DFT results

compound & measured & method & volume [Å³ per atom] \\
\hline
vacancy-ordered double perovskite Rb2ZrCl6 & volume = 29.29 Å³/atom (diffraction) & r2SCAN+rVV10 & 28.1 \\